| compound | symmetry | system | expt. | functional | remark | result |
|---|---|---|---|---|---|---|
| 2H-MoTe<sub>2</sub> | - | 2D sheet, N = 2 layers | - | rVV10 | doubtful | hole eff. mass (directional harmonic avg.) 3.309 mₑ |
| B2 ScRu | Pm-3m | - | formation enthalpy -89 kJ/mol (powder, direct synthesis calorimetry) | PET-MAD-S 1.6 (machine-learned potential) | - | formation energy per atom -0.57 eV per atom |